{"formula": "Ta4Nb4Cr12Co3Ni", "sg": "C2/m", "xc": "DFT (r2SCAN)", "remark": "doubtful", "formation enthalpy [eV atom⁻¹]": 0.06}
{"formula": "MgSr2S3", "sg": "P-3m1", "case": "neutral v(Sr) center, 24-atom cell", "xc": "DD-RSH-CAM", "remark": "doubtful: the moment doesn't fit the electron count, so bands are partly filled on this k-mesh", "calculated largest gap near E_F [eV]": 3.508, "calculated energy gap between occupied and unoccupied states [eV]": 0.000, "M_tot per cell [Bohr magnetons]": 1.5, "largest on-site spin moment [Bohr magnetons]": 0.229}
{"formula": "silver nickelate", "sg": "C2/m", "xc": "DFT-PBEsol", "calculated bandgap [eV]": 0.00}
{"formula": "Fe11Si5", "sg": "Pm-3m", "case": "Ir substituting for Si (site 3 of 3), 1 in 10", "xc": "DFT (r2SCAN)", "remark": "doubtful", "ΔE_sub [eV]": 0.46}
{"formula": "PdRhSe3", "sg": "R-3", "case": "(10-10) surface, 5.5 Å film", "xc": "DFT (r2SCAN)", "mean density of states in a window of roughly ±0.2 eV centred on E_F [states/eV per atom]": 0.562}
{"formula": "PtPd5", "sg": "C2/m", "case": "neutral H interstitial, 36-atom cell", "xc": "DFT (r2SCAN)", "maximum host-atom displacement [Å]": 0.044}
{"formula": "Ni5Pt2Fe3(1 1 0) surface", "sg": "P4/mmm", "case": "7.3 Å film", "xc": "DFT-PBEsol", "net magnetization [Bohr magnetons per atom]": 1.22}
{"formula": "auricupride (Cu3Au)", "case": "Ni(Au) center, 1 in 8", "xc": "r²SCAN+rVV10", "remark": "doubtful", "ΔE_sub [eV]": 0.28}
{"formula": "TcSrO3", "sg": "C2/m", "xc": "BLYP", "calculated lowest direct bandgap [eV]": 0.463}
{"formula": "SnRh2Y(1 0 0) surface", "sg": "I4/mmm", "case": "11.1 Å film", "xc": "DFT (LDA)", "remark": "doubtful: it includes the strain energy of another functional's geometry", "surface energy σ [J m⁻²]": 1.46}
{"formula": "MgHfZrAg", "sg": "P4mm", "xc": "DFT (r2SCAN)", "mean atomic volume [Å^3/atom]": 21.0}
{"formula": "Zr5Ge3", "sg": "P6_3/mcm", "xc": "AM05", "mean density of states in a window of roughly ±0.4 eV centred on E_F [states/eV per atom]": 0.555}
{"formula": "B2 GaCo", "case": "Hf(Co) center, 1 in 16", "xc": "PET-OMat-S (machine-learned potential)", "ΔE_sub [eV]": 1.12}
{"formula": "CuSc3", "sg": "Pnma", "case": "Zn(Cu) center, 1 in 8", "xc": "hybrid DFT (HSE06)", "calculated energy gap between occupied and unoccupied states [eV]": 0.000}
{"formula": "CoSr3C3N3(0001) surface", "sg": "P6_3/m", "case": "5.3 Å film", "xc": "N12-SX", "remark": "doubtful: it includes the strain energy of another functional's geometry", "surface energy σ [J m⁻²]": 0.60}
{"formula": "US2O9", "sg": "P-1", "case": "N(O) center (site 2 of 9), 5.56% N", "xc": "DFT-PBEsol", "remark": "doubtful: the result may have an error that comes from the set-up or the analysis", "largest on-site spin moment [Bohr magnetons]": 0.393}
{"formula": "HfSTe", "sg": "P2/m", "case": "two-dimensional (2D) nanosheet, 4 layers", "xc": "r²SCAN+D3(BJ)", "cleaving energy [J m⁻²]": 0.36}
{"formula": "Zr3Hf4N7", "sg": "C2/m", "case": "neutral v(N) center (site 4 of 4), 42-atom cell", "xc": "DFT (r2SCAN)", "mean outward NN displacement Δr around the defect [Å]": 0.032, "maximum host-atom displacement [Å]": 0.046}
{"formula": "AlIr2ZrCa", "sg": "I-4m2", "xc": "r²SCAN+SOC", "remark": "doubtful: it includes the strain energy of another functional's geometry", "formation enthalpy [eV atom⁻¹]": -0.80}
{"formula": "zeta-Ti4N3(11-20) surface", "case": "7.4 Å film", "xc": "MACE-MPA-0 (machine-learned potential)", "surface energy σ [J m⁻²]": 2.44}
{"formula": "NiNbSi(1 0 0) surface", "sg": "P4/nmm", "case": "5.3 Å film", "xc": "r²SCAN+rVV10", "E_vac − E_F [eV]": 4.44}
{"formula": "BaLi2SiTe4", "sg": "I-42m", "xc": "DSH", "calculated largest gap near E_F [eV]": 1.779, "calculated energy gap between occupied and unoccupied states [eV]": 1.779}
{"formula": "zirconium silicate", "sg": "I4_1/amd", "case": "Cd(Si) center, 1 in 6", "xc": "TM", "remark": "doubtful: it includes the strain energy of another functional's geometry", "ΔE_sub [eV]": 10.99}
{"formula": "BaAu4Bi", "sg": "F-43m", "xc": "MACE-MPA-0 (machine-learned potential)", "isotropic shear modulus μ (Hill approximation) [GPa]": 13.47, "aggregate Young's modulus Y (VRH) [GPa]": 37.98, "second-order elastic constant C11 [GPa]": 88.08, "second-order elastic constant C12 [GPa]": 60.70, "second-order elastic constant C44 [GPa]": 13.33, "ν_VRH": 0.409}
{"formula": "CoMg4(0 0 1) surface", "sg": "C2/c", "case": "3.9 Å film", "xc": "MACE-MPA-0 (machine-learned potential)", "surface energy σ [J m⁻²]": 0.81}
{"formula": "AlCe", "sg": "Cmcm", "xc": "hybrid DFT (HSE06)", "mean density of states in a window of roughly ±0.2 eV centred on E_F [states/eV per atom]": 0.293, "spin polarization near E_F [%]": 22.20, "largest on-site spin moment [Bohr magnetons]": 0.968, "measured": "ordered moment = 1.72 μB (for Ce, by neutron scattering, on a polycrystal)"}
{"formula": "GaAl2BAs4", "sg": "R3m", "case": "neutral As-on-Al antisite (site 2 of 2), 32-atom cell", "xc": "DFT (LDA)", "M_tot per cell [Bohr magnetons]": 0.000, "largest on-site spin moment [Bohr magnetons]": 0.000}
{"formula": "Au4Si", "sg": "C2221", "case": "Ge substituting for Si, 1 in 6", "xc": "DFT-PBEsol", "ΔE_sub [eV]": 0.50}
{"formula": "orthorhombic tungsten diphosphide", "case": "Cr(W) center, 1 in 12", "xc": "DFT (r2SCAN)", "mean density of states in a window of roughly ±0.4 eV centred on E_F [states/eV per atom]": 0.177}
{"formula": "strontium iron niobate", "sg": "Fm-3m", "case": "Ge(Fe) center, 1 in 4", "xc": "optPBE-vdW", "remark": "doubtful: it includes the strain energy of another functional's geometry", "ΔE_sub [eV]": -0.94}
{"formula": "Pb2LiNaS3", "sg": "Cm", "xc": "DFT-PBEsol", "mean atomic volume [Å^3/atom]": 25.5}
{"formula": "Ag4Cd2SiGeS4Se4", "sg": "Amm2", "xc": "DFT (r2SCAN)", "calculated bandgap [eV]": 0.69}